DFT results

cubic perovskite CsHgCl3 by PBEsol → average volume per atom 29.4 Å³/atom [lab value: volume = 32.20 Å³/atom (diffraction)]
In8NAs7 [R3, no. 146] by r²SCAN → unit cell dimension a 10.31 Å, c-axis lattice parameter 12.68 Å, density ρ 6.221 g cm⁻³, mean nearest-neighbor separation 2.494 Å, minimum distance from As to its nearest neighbors 2.598 Å, d_max from As to its first coordination shell 2.785 Å
C4Si [R3m, no. 160], uniaxial strain ∥ [0001]: -1.2% by PBEsol → electron band mass 0.42 m₀
Cr4MgGa [P4/nmm, no. 129] by PET-OMat-S (machine-learned potential) (remark: not the ground state) → average volume per atom 13.5 Å³/atom
Li3LaAs2 [P-3m1] by vdW-DF-cx → theoretical lowest direct bandgap 0.884 eV
Xe [P63/mmc], -1.2% biaxial strain in the (0001) plane by HSE06+D3 → theoretical band gap 7.37 eV [lab value: unstrained Xe (solid): band gap = 9.28 eV (ionization to conduction band bottom)]
Al2Sn2O7 [C2/c, no. 15] by SevenNet-l3i5 (machine-learned potential) (remark: without LO-TO splitting) → highest optical phonon frequency at Γ 809 cm-1
Ag5Cu4 [I4/mmm, no. 139] by PET-OMat-S (machine-learned potential) → formation energy per atom 0.04 eV atom⁻¹